Calculated properties

According to DFT-PBEsol, a (110)-oriented surface of N2ScY [No. 141] (t_film = 6.6 Å) has an E_vac − E_VBM of 3.09 eV.
At the optB86b-vdW level, Mn3Ti2W [No. 123] (remark: doubtful: the average over energy may be far from the value at the Fermi level itself, and can even change the other way) shows an average DOS within approximately ±0.4 eV of the Fermi level of 0.678 states/eV per atom.
According to DFT (r2SCAN), a neutral Al-site vacancy (VAl) in Al2O6W [No. 162] (periodic cell with 27 atoms) has a net spin magnetization integrated over the cell of 3 μ_B and a largest atomic spin magnetic moment of 0.444 μ_B.
According to rMS-RPBEl, Pb substituting for Bi (PbBi) in a sheet of BiSiTe3 (sublattice concentration 1/6) (remark: doubtful: it includes the strain energy of another functional's geometry) has a substitution energy E_sub of 0.30 eV.
According to DFT-PBEsol, a (100)-oriented surface of ordered MgS0.2Te0.8 [No. 119] (t_film = 4.5 Å) (remark: doubtful: the cells may differ in a second way, such as a distortion that only some of them made, so their differences needn't come from the stated change) has a γ_surf of 0.34 J m-2.
At the DFT (LDA) level, a neutral Pt-on-Ir antisite in Y2IrPt3Al4 [P-4m2] (40-atom cell) shows an average DOS within approximately ±0.4 eV of the Fermi level of 0.560 states/eV per atom.
According to DFT-PBEsol, a (010)-oriented surface of MgNiSi [No. 62] (t_film = 4.0 Å) has a workfunction of 3.86 eV.
At the r2SCAN+rVV10 level, a (11-20)-oriented surface of BaF6Re [No. 166] (t_film = 11.2 Å) shows a largest atomic spin magnetic moment of 1.755 μ_B.
At the hybrid DFT (HSE06) level, Si substituting for As (SiAs) (5-fold site) in As3GeLa2Pd4 [No. 21] (sublattice concentration 1/9) shows an average DOS within approximately ±0.4 eV of the Fermi level of 0.334 states/eV per atom.
According to DFT (r2SCAN), P substituting for Se (site 4 of 4) in Pb5Sn2Se7 [C2/m] (1 in 14) has a substitution energy E_sub of 1.66 eV.
At the DFT (r2SCAN) level, a (010)-oriented surface of Hg3STe2 [No. 36] (t_film = 11.5 Å) shows an E_vac − E_VBM of 5.32 eV.
According to hybrid DFT (HSE06), a (101)-oriented surface of GaNi2Sc3 [No. 123] (t_film = 12.0 Å) has a workfunction of 3.62 eV.
According to OFR2, Sc substituting for Ru (ScRu) in pyrite-type O2Ru (sublattice concentration 1/8) has an average DOS within approximately ±0.4 eV of the Fermi level of 0.576 states/eV per atom.
According to DFT-PBEsol, Mg3Ga [P-6m2] has a unit-cell parameter a of 3.176 Å and a lattice constant c of 9.555 Å.
At the DFT-PBEsol level, Pd3NiCu2 [P4/mmm] shows a net magnetization of 0.22 μ_B/atom.
At the PBEsol+U level, CaVF5 [C2/c] shows a largest atomic spin magnetic moment of 1.858 μ_B.
At the mBEEF level, Ga substituting for Ge (GaGe) in BaGePtSr [No. 160] (sublattice concentration 1/7) (remark: doubtful: it includes the strain energy of another functional's geometry) shows a substitution energy E_sub of 0.22 eV.
According to DFT (r2SCAN), a neutral Ge-site vacancy (VGe) (site 1 of 3) in Ge3Si4Sn7 [No. 1] (periodic cell with 42 atoms) (remark: doubtful: a label or description may not fit the structure that was computed) has an average DOS within approximately ±0.4 eV of the Fermi level of 0.188 states/eV per atom.
At the PBEsol+D3 level, Ga2InSeTe2 [No. 8] shows an electron effective mass of 0.20 m_e.
According to hybrid DFT (HSE06), the (010) surface of RuRhPtAl3 [Amm2] (6.2 Å film) (remark: doubtful) has a workfunction of 4.78 eV.
According to r2SCAN+rVV10, a neutral Ti-on-Ge antisite in TiIrCoGe [I-4m2] (32-atom cell, from the pure elements) has a formation energy of -0.08 eV.
According to HISS, a (110)-oriented surface of zircon-type O4ScV (t_film = 7.2 Å) has an electron affinity (EA) of 4.67 eV.
According to GAM, a (10-10)-oriented surface of In3Pd2PtY3 [No. 189] (t_film = 19.7 Å) (remark: doubtful) has an average DOS within approximately ±0.2 eV of the Fermi level of 0.733 states/eV per atom.
According to DFT-PBEsol, MgMoO6Sr2 [No. 2] has a unit-cell parameter a of 5.533 Å, a lattice parameter b of 5.533 Å and a lattice constant c of 5.575 Å. Experimentally, it has a = 5.569 Å (neutron powder diffraction, on the paper's own axes).